Experimentally, MgTe (P63mc) has a volume of 33.00 Å³/atom (diffraction). When wurtzite MgTe (P63mc) is calculated with DFT-PBE, the mean atomic volume is 34.5 Å3/atom.
We ran DFT-PBE on L12 PdCo3 and found that its net spin moment is 1.36 μB per atom.